DFT results

Zn4TeSe3 (P-43m, No. 215), phosphorus replacing tellurium, 1 out of 4 | DFT (r2SCAN) | calculated largest energy gap near the Fermi level: 1.707 eV | calculated E_LUMO − E_HOMO: 0.000 eV
SnGeS2Se2 (C2/m, No. 12), neutral vacant tin site, calculated in a cell of 36 atoms | r²SCAN+D3(BJ) (remark: doubtful: the cell, or its vacuum, may be too small for this result) | mean outward displacement of first-shell atoms from the defect site: 0.137 Å | maximum displacement of a host atom from its unrelaxed position: 0.866 Å
scandium aluminate (R32, No. 155) | DFT (PBEsol) | mean atomic volume: 10.1 Å³/atom; vs observed: ScAlO3 (Pnma): volume = 9.30 Å³/atom (diffraction)
hafnium ditelluride (P-3m1, No. 164), ultrathin sheet, layer number N = 1 | PBE+D3(BJ) | D(E) averaged from about 0.2 eV below to about 0.2 eV above E_F: 0.290 states/eV per atom
vanadium dioxide (I41/amd, No. 141) | DFT (LDA) | D(E) averaged from about 0.4 eV below to about 0.4 eV above E_F: 0.689 states/eV per atom | near-E_F spin polarization: 69.45 % | highest spin magnetic moment among all atomic sites: 0.931 μB
PbIn, film, in (010) orientation,, t_film ≈ 10 Å, surface ∥ parent {110}_cubic, outermost In → Sn | DFT (PBEsol) (remark: doubtful) | D(E) averaged from about 0.2 eV below to about 0.2 eV above E_F: 0.492 states/eV per atom
Sn2SiGe3 (Cmc21) | DFT (PBE) | mean atomic volume: 26.9 Å³/atom
CuAl (R-3m, No. 166), (11-20) slab, t_film = 9.7 Å | DFT (LDA) (remark: doubtful: it includes the strain energy of another functional's geometry) | specific surface energy: 1.53 J/m^2
Ga3PdLa (I-4m2, No. 119), neutral vacant lanthanum site, calculated in a cell of 25 atoms | DFT (LDA) | mean outward displacement of first-shell atoms from the defect site: -0.017 Å | maximum displacement of a host atom from its unrelaxed position: 0.123 Å
AlGa2As3 (Cm, No. 8), selenium replacing arsenic (next to 1 Al and 3 Ga), biaxial ε_∥ = -1% on (001), doping level 1/15 | DFT (PBE) (remark: doubtful: it includes the strain energy of another functional's geometry) | substitutional energy: 0.49 eV
ZnHgTe2 (P3m1, No. 156), neutral tellurium antisite on the zinc site (site 3 of 3), pure-element reservoirs, 36-atom supercell | PBE+D3(BJ) (remark: doubtful: it includes the strain energy of another functional's geometry) | E_form: 1.86 eV
α-tungsten(VI) oxide (P4/ncc, No. 130), molybdenum replacing tungsten, 1 out of 8 | DFT (PBE) (remark: doubtful: it includes the strain energy of another functional's geometry) | substitutional energy: 0.77 eV
Ti2CN (P4/mmm, No. 123), (110) slab, t_film = 10.6 Å | DFT (PBEsol) | electron work function: 3.50 eV
Zn4MgO5 (Imm2, No. 44), neutral vacant zinc site (site 1 of 2), pure-element reservoirs, 30-atom supercell | LAK (remark: doubtful: it includes the strain energy of another functional's geometry) | E_form: 6.42 eV
Zn2SSe (Pmc21, No. 26), (010) slab, t_film = 13.7 Å | DFT (PBE) | specific surface energy: 0.30 J/m^2
Mn2ZnAl (P4/mmm), (110) surface, 3.8 Å film | DFT (PBEsol) | net magnetization: 1.68 μ_B/atom
Al2Ni (Immm, No. 71), (001) slab, t_film = 4.0 Å | DFT (r2SCAN) | D(E) averaged from about 0.2 eV below to about 0.2 eV above E_F: 0.703 states/eV per atom
SiGe (Ama2, No. 40), (100) slab, H-capped slab of thickness 3.9 Å | DFT (PBEsol) | EA: 2.95 eV
Hf2Se3Te (Cm, No. 8), ultrathin sheet, layer number N = 1 | PBE+D3(BJ) | calculated electronic band gap: 0.00 eV
GeSnO4 (P21/c, No. 14) | PBE+D3 | calculated electronic band gap: 0.76 eV
hafnium titanate (P21212, No. 18), (010) slab, t_film = 7.6 Å | TPSS | EA: 3.73 eV
epsilon-InAu3, (100) slab, t_film = 9.4 Å | DFT (PBE) | electron work function: 4.70 eV
MnCoSi (Pnma), (001) surface, 6.8 Å film | DFT (PBE) | D(E) averaged from about 0.2 eV below to about 0.2 eV above E_F: 0.829 states/eV per atom | near-E_F spin polarization: -56.53 % | highest spin magnetic moment among all atomic sites: 3.630 μB
Al3AsP2O12 (C2) | HSEsol (remark: doubtful: it includes the strain energy of another functional's geometry) | AlAsO4–AlPO4 mixing energy (P3121 endmembers as reference): 0.802 meV/atom
Ni3Pd (P4/mmm, No. 123) | PET-OMat-S (machine-learned potential) | elastic stiffness coefficient c44: 112.8 GPa | Poisson's ratio (Voigt–Reuss–Hill average): 0.319
Si2GeO6 (C222, No. 21) | DFT (PBEsol) | mean atomic volume: 14.9 Å³/atom
Ba2FeTaO6 (P4/mmm) | revTPSS (remark: doubtful) | E_form: -2.61 eV/atom
Ge3C (P63mc, No. 186) | DFT (PBEsol) | a-axis lattice constant: 3.594 Å | lattice parameter c: 12.22 Å
Th3Y (Pm-3m, No. 221) | DFT (r2SCAN) | a-axis lattice constant: 5.058 Å | mass per unit volume: 10.07 g cm⁻³ | average nearest-neighbor distance: 3.577 Å | separation of the closest pair of atoms: 3.577 Å
anatase hafnia, (001) slab, t_film = 7.8 Å | DFT (PBEsol) | average nearest-neighbor distance: 2.056 Å | extent of the slab's atomic coordinates along the surface normal: 6.231 Å | separation of the closest pair of atoms: 2.050 Å
cubic cadmium indium sulfide | PBEsol+D3 | E_form: -0.74 eV/atom
Mo2Ti (Fmmm, No. 69), (010) slab, t_film = 4.6 Å | DFT (r2SCAN) | D(E) averaged from about 0.2 eV below to about 0.2 eV above E_F: 1.483 states/eV per atom